Calculated properties

PBE+rVV10L gives Pb2YNbO6 [#225] (remark: doubtful) a hole mass (harmonic mean over directions) of 1.667 m_e. LDA gives TaTiN2 [#123] (+2.4% biaxial (001) strain at constant perpendicular cell length) a density of states within about 0.2 eV of the Fermi level of 0.440 states/eV per atom, a mean Fermi velocity of 8.382 10⁵ m/s, an energy relative to the unstrained cell of 29.14 meV/atom and a mean in-plane stress, positive in tension of 18.74 GPa. PBEsol gives Pb4SnS2Te3 [#12] (-1% equibiaxial strain in (001)) a volume of 29 Å³/atom. PET-OMat-S (machine-learned potential) gives BaSr2Sn3O6 [#5] (-3.6% equibiaxial strain in (001)) a volume of 18 Å³/atom. PBE gives In [#225] a density of states within about 0.2 eV of the Fermi level of 0.458 states/eV per atom and a mean Fermi velocity of 14.24 10⁵ m/s. PBE predicts that 15R-ZnS (-3% equibiaxial strain in (0001)) has a mean electron mass of 0.18 m_e. In the lab, unstrained ZnS (hexagonal (C6v)) shows an electron mass of 0.28 m_e (single crystal). MACE-MPA-0 (machine-learned potential) gives SrCaNi5Zn5 [#35] (-1.5% strain applied along the [100] axis) a volume of 16 Å³/atom. WC gives Co2Ag [P4/mmm] a calculated band gap of 0.0 eV. GW (G0W0 from PBE) predicts that In3GaSbP3 [#160] (-1% equibiaxial strain in (0001)) has a calculated band gap of 0.6 eV. EAM (force field) gives Fe4Co3Ni [Pmm2] (-1% biaxial strain in the (010) plane) an energy relative to the unstrained cell of 2.261 meV/atom and a mean in-plane stress, positive in tension of -3.371 GPa. MACE-MPA-0+D3(BJ) (machine-learned potential) predicts that SnSiO4 [#9] (+1.2% strain applied along the [010] axis) has a volume of 16 Å³/atom. PBE0@PBE predicts that Ba2ZrPbO6 [#225] has a calculated band gap of 4.6 eV. PBE gives Cd2Bi [#191] (lattice fixed to that of In2Bi) a lowest optical phonon at the zone centre (negative if imaginary) of -37.89 cm⁻¹. CHGNet 0.3.0+D3(BJ) (machine-learned potential) predicts that InSe [R3m] (+0.75% biaxial strain in the (0001) plane) (remark: without LO-TO splitting) has a top optical phonon of 164 cm-1. Experimentally, unstrained InSe (gamma (layered), R3m) has a highest zone-centre phonon of 227 cm⁻¹ (Raman). HSE06 gives Ge2Si5 [#8] (under an applied pressure of 3 GPa) a calculated band gap of 1.1 eV. PBE predicts that La3Ti2N3O4 [I-4m2] has a hole mass (harmonic mean over directions) of 0.601 m_e. PBE gives CdZn3S2Se2 [#156] (under an applied pressure of 4 GPa) (remark: doubtful) a mean electronic relative permittivity of 6.729. LDA gives Ba2FeNbO6 [#123] (starting from the Amm2 structure) (remark: doubtful: it includes the strain energy of another functional's geometry) an energy of formation of -3.0 eV/atom. r²SCAN gives KNbSe3 [#160] an energy of formation of -1.0 eV/atom. GFN1-xTB (tight binding) predicts that WMoS2Se2 [#156] has a volume of 18 Å³/atom. PBEsol predicts that RhAl3Cu2 [#99] (under an applied pressure of 1.5 GPa) has a calculated band gap of 0.0 eV. HSE06+D3(BJ) predicts that InGa2N3 [#186] has a calculated smallest direct gap of 1.735 eV. r²SCAN gives Al3PAs2 [#44] a bulk modulus of 81 GPa. PBE gives YScGaN3 [#8] (-3% equibiaxial strain in (001)) a mean electron mass of 0.26 m_e.